Computed values

Nb2MnSi2 (niobium manganese silicide) (space group P4/mbm)
functional: r2SCAN meta-GGA
enthalpy of formation: -0.61 eV/atom

KLaNb2O7 (potassium lanthanum niobium oxide) (space group Amm2)
functional: r2SCAN meta-GGA
ρ: 4.73 g/cm^3
signed distance to the hull of all other phases (positive above): 46 meV atom⁻¹
cohesive energy: 6.50 eV/atom

LaNd3Fe4O12 (lanthanum neodymium iron oxide) (space group Pm)
functional: r2SCAN+U
remark: 4f moments left out
total magnetic moment per atom: 0.00 μB per atom

Cu2Sb-type MnAlGe
functional: DFT (PBE)
modulus of rigidity: 64 GPa
elastic modulus: 164 GPa

Mo2Sb3Se4 (space group P3), no spin
functional: r2SCAN+rVV10
ρ: 6.02 g/cm^3
cohesive energy: 3.90 eV/atom

Mn5Se6 (manganese selenide) (space group R-3m)
functional: r2SCAN meta-GGA
enthalpy of formation: -0.81 eV/atom

K2MgCrF6 (space group Pmc21)
functional: r2SCAN+U
total magnetic moment per atom: 0.00 μB per atom

RbRu2O5F (space group Cm)
functional: r2SCAN+rVV10
enthalpy of formation: -1.43 eV/atom

HgPtO2 (mercury platinum oxide) (space group C2/m)
functional: r2SCAN+rVV10
total magnetic moment per atom: 0.00 μB per atom

NaLiMgS2 (space group P3m1)
functional: r2SCANh
total magnetic moment per atom: 0.00 μB per atom

La4Ni3O8 (lanthanum nickel oxide) (space group I4/mmm)
functional: r2SCAN+rVV10
modulus of rigidity: 71 GPa
elastic modulus: 184 GPa

KMnHP3O10 (space group P-1)
functional: r2SCAN+U
remark: the magnetic order is undecided
total magnetic moment per atom: 0.00 μB per atom

Ni2(AsO4)F (space group I41/amd)
functional: PBE+U
volume: 12.5 Å3/atom

Ca2Zn2P2Te (space group R-3m)
functional: HSE06 hybrid DFT
computed band-gap energy: 1.42 eV

KAuH3 (potassium gold hydride) (space group I4/mmm), start: HSE06
functional: GW (G0W0@HSE06)
computed band-gap energy: 3.25 eV

Rb3LiSb4O12 (space group R3)
functional: r2SCAN meta-GGA
enthalpy of formation: -1.75 eV/atom

Li4Ba3Cu2S6 (lithium barium copper sulfide) (space group I4/mmm)
functional: HSE06 hybrid DFT
computed smallest valence-to-conduction band separation at the same k-point: 1.76 eV

Rb7Br9 (rubidium bromide) (space group P2/m)
functional: r2SCAN meta-GGA
ρ: 3.26 g/cm^3
signed distance to the hull of all other phases (positive above): 9 meV atom⁻¹
cohesive energy: 2.82 eV/atom

K2LiSbS3 (space group Cc)
functional: DFT (PBE)
ρ: 2.51 g/cm^3
signed distance to the hull of all other phases (positive above): 53 meV atom⁻¹
cohesive energy: 3.13 eV/atom

dolomite-type TmCr(BO3)2
functional: r2SCAN+U
ρ: 5.66 g/cm^3
signed distance to the hull of all other phases (positive above): 14 meV atom⁻¹

cubic perovskite SrFeO3 (space group Pm-3m)
functional: r2SCANh
volume: 11.2 Å3/atom

(SCl3)(BCl4) (space group R3m)
functional: HSE06 hybrid DFT
computed smallest valence-to-conduction band separation at the same k-point: 3.38 eV

NaZr2VF11 (sodium zirconium vanadium fluoride) (space group C2/m)
functional: r2SCAN meta-GGA
enthalpy of formation: -3.74 eV/atom

oldhamite (CaS)
functional: rev-vdW-DF2
volume: 22.7 Å3/atom
experimental value: volume 23.03 Å³/atom (diffraction)